Computed values

Task: estimate the DFT-r2SCAN result for a neutral cadmium vacancy in CdO3Sr2 in Imm2 (30-atom simulation cell, with respect to the elemental phases).
Answer: E_form 3.91 eV

Q: What does DFT-r2SCAN give for Al3Co3NbW in P4mm?
A: The calculated band gap is 0.00 eV.

Q: What does DFT-r2SCAN give for Pd5Zn4Zr in P4/mmm?
A: The electronic density of states near the Fermi level (within about 0.2 eV) is 0.437 states/eV per atom.

Q: What does DFT (LDA) give for As4Ga5Sb(100) surface in I-4m2 (8.1 Å thick film)?
A: The calculated band gap is 0.67 eV.

Q: What does SCAN+rVV10 give for a neutral silicon antisite on the germanium site (site 12 of 13) in Ge13SiSn2 in P3m1 (supercell of 48 atoms)?
A: The calculated energy gap between occupied and unoccupied states is 0.000 eV.

Q: What does DFT-r2SCAN give for GaAl2P3 in C2221?
A: The ΔEf is -0.67 eV/atom.

Q: What does DFT-HSE06 give for the (11-20) surface of KLaS2 in R-3m (10.6 Å film)?
A: The surface energy is 0.70 J/m2.

Task: estimate the DFT-HSE06 result for Ag3FSe3Te in R3m.
Answer: median photon energy of the optical transitions 5.589 eV

Q: What does TASK give for AlAsGaSb(010) surface in Pmm2 (18.8 Å thick film)?
A: The EA is 3.59 eV.

Task: estimate the PET-OMat-S (machine-learned potential) result for La4PdAg3 in P4/mmm.
Answer: average volume per atom 27.3 Å³/atom

Task: estimate the M06-SX result for GaGeS3 in P-31m.
Answer: calculated band gap 2.31 eV

Q: What does EV93 give for CrO6OsTl(11-20) surface in P312 (7.6 Å thick film)?
A: The EA is 5.14 eV.

Task: estimate the HSE06+D3(BJ) result for HfTe6Ti2 in P-31m.
Answer: electronic density of states near the Fermi level (within about 0.2 eV) 0.257 states/eV per atom

Task: estimate the HSE06+D3(BJ) result for a sheet of Ti3Te2 in I4/mmm (1 layer) (remark: doubtful).
Answer: electron work function 4.17 eV

Task: estimate the DFT-r2SCAN result for bromine on the sulfur site in Pd3S in Cmcm (site fraction 1/8).
Answer: lattice parameter a 7.463 Å, b lattice parameter 5.392 Å, c-axis lattice parameter 6.349 Å, doped-site bond distance d_avg, averaged over the 6 nearest neighbours 2.501 Å and lattice volume change on a per-atom basis 1.204 %

Task: estimate the DFT-r2SCAN result for Be substituting for Zn in Cu2ZnSnS4 in I-42m (1 in 4).
Answer: substitution energy E_sub -0.20 eV

Task: estimate the DFT (LDA) result for a neutral silver vacancy (site 1 of 2) in Ag3Au12Zn in P4/mmm (supercell of 32 atoms).
Answer: electronic density of states near the Fermi level (within about 0.4 eV) 0.283 states/eV per atom

Q: What does HSE03 give for the (100) surface of USbTe in P4/nmm (6.4 Å film)?
A: The calculated band gap is 0.00 eV.
In the lab, bulk USbTe (P4/nmm) shows a band gap of 0 eV (a metal, no gap).

Task: estimate the HSE06+D3 result for In8S3Se5 in Cm.
Answer: calculated band gap 1.38 eV

Q: What does HSE12s give for HLaO in F-43m?
A: The calculated lowest direct bandgap is 5.059 eV.

Q: What does DFT-HSE06 give for YC3O6H3 in R3m?
A: The lattice parameter a is 10.38 Å and the c-axis lattice parameter is 3.965 Å.

Q: What does DFT-r2SCAN give for CoI2O6 in P21?
A: The average volume per atom is 14.7 Å³/atom.

Task: estimate the MACE-MPA-0 (machine-learned potential) result for a neutral Cu vacancy (site 2 of 2) in Ag3Cu4 in R3 (28-atom cell, Ag-rich).
Answer: E_form 0.86 eV

Task: estimate the DFT-PBEsol result for aluminum on the silicon site (5-fold site) in CaFe4Si4Zr in P4/mmm (site fraction 1/16) (remark: doubtful: the cells may be in different spin or electronic states, so their differences needn't come from the stated change).
Answer: lattice parameter a 3.827 Å, c-axis lattice parameter 9.695 Å and lattice volume change on a per-atom basis 0.710 %

Task: estimate the DFT-HSE06 result for the (100) surface of HfPd2Cu in Pmmn (6.8 Å film).
Answer: electronic density of states near the Fermi level (within about 0.2 eV) 0.240 states/eV per atom

Task: estimate the DFT-PBEsol result for Li substituting for Cd (site 1 of 3) in Cd3SbBr3 in Pm (1 in 12) (remark: doubtful).
Answer: calculated widest gap in the density of states around EF 0.207 eV

Q: What does N12 give for platinum on the iridium site in IrYZn in Cmcm (site fraction 1/12)?
A: The electronic density of states near the Fermi level (within about 0.4 eV) is 0.502 states/eV per atom.

Q: What does PBEsol+SOC give for a neutral molybdenum vacancy in LaMo2O8Rb in P4/nnc (supercell of 24 atoms)?
A: The total spin magnetic moment of the cell is 1.995 Bohr magnetons, the maximum local spin moment is 0.394 Bohr magnetons and the maximum absolute m_orb over all atomic sites is 0.001 Bohr magnetons.

Q: What does DFT-HSE06 give for antimony on the germanium site (4-fold site) in Ge3Ir4ScSr2 in P-4m2 (site fraction 1/12)?
A: The electronic density of states near the Fermi level (within about 0.4 eV) is 0.255 states/eV per atom.

Q: What does DFT-r2SCAN give for IrLaSn3(100) surface in I4mm (11.9 Å thick film)?
A: The electron work function is 4.01 eV.

Task: estimate the PBEsol+SOC result for Cu4Ni3 in C2/m.
Answer: electronic density of states near the Fermi level (within about 0.2 eV) 0.938 states/eV per atom, maximum local spin moment 0.152 Bohr magnetons and maximum absolute m_orb over all atomic sites 0.018 Bohr magnetons

Q: What does MS-B86bl give for VS in Pnma?
A: The spectral reflectance at 589 nm is 52.19 %, the 589 nm refractive index is 3.198, the imaginary part of the refractive index at 589 nm is 3.022, the 193 nm refractive index is 2.381 and the imaginary part of the refractive index at 193 nm is 1.778.